Simulation summary

| formula | space group | case | method | result | observed |
|---|---|---|---|---|---|
| KNaVF6 | F-43m | -2% biaxial strain in the (001) plane | DFT (PBEsol) | density of states within about 0.2 eV of the Fermi energy 0.810 states/eV per atom; near-E$_{F}$ spin polarization 100 %; maximum spin magnetic moment on a single atom 0.943 Bohr magnetons; strain energy E$_{s}$ 4.165 meV atom⁻¹; average in-plane stress (tensile positive) -2.057 GPa | - |
| Ge3N4 | P31c | - | DFT (PBE) | electron effective mass 0.24 m0 | - |
| Ru-Ir-Co compound Ru$_{2}$IrCo | P3m1 | +1% (0001) biaxial strain | DFT (PBE) | a 2.732 Å; unit-cell parameter c 25.19 Å; calculated density 13.87 g cm⁻³; average nearest-neighbor distance 2.600 Å; minimum first-shell coordination distance d$_{min}$ of Ru 2.562 Å; longest Ru–X distance (X = first-shell neighbor) 2.732 Å | - |
| sodium antimonide (NaSb) | P2$_{1}$/c | - | r2SCAN meta-GGA | V/N 30 A^3/atom | volume 29.80 Å³/atom (diffraction) |